Cs4CdCl6 in R-3c was studied in r2SCAN+rVV10, where its calculated least direct gap equals 4.67 eV.
Within r2SCAN, AuAg6Mg5 in Immm is found to have an interband ε2 (3 eV) of 5.7 and an interband ε2 (5 eV) of 2.7.
Within r2SCAN, ordered In0.5Ga0.5F3 in P-31c is found to have a mean electron mass of 0.50 electron masses.
AlMg8 in I4/mmm was studied in r2SCAN, where its plasma frequency equals 6.93 eV, its rms Fermi velocity equals 10.7 ×10⁵ m/s, its resistivity times mean free path equals 11.6 ×10⁻¹⁶ Ω m², its lowest plasma frequency equals 6.86 eV, its highest plasma frequency equals 7.07 eV and its resistivity times mean free path along best axis equals 11.2 ×10⁻¹⁶ Ω m².
Sc6NS2 in P21/c was studied in r2SCAN, where its plasma frequency equals 1.81 eV, its rms Fermi velocity equals 1.68 ×10⁵ m/s, its resistivity times mean free path equals 27.5 ×10⁻¹⁶ Ω m², its lowest plasma frequency equals 1.35 eV, its highest plasma frequency equals 2.13 eV and its resistivity times mean free path along best axis equals 20.8 ×10⁻¹⁶ Ω m².
Within HSE06, Cs2HgSe2 in Pbam is found to have a calculated least direct gap of 2.89 eV, a calculated band gap with spin-orbit coupling of 2.77 eV and a calculated least direct gap with spin-orbit coupling of 2.85 eV. As measured, it has a band gap of 2.9 eV (powder, diffuse reflectance) and an optical gap of 3.0 eV (at an unstated temperature, by diffuse reflectance, on a powder).
Zr2O in P42/mnm was studied in r2SCAN, where its permittivity at 633 nm (ε1) equals 7.4 and its permittivity at 633 nm (ε2) equals 19.
Within r2SCAN, Hf2MgC in P63/mmc is found to have a states at the Fermi level of 0.53 per eV per atom.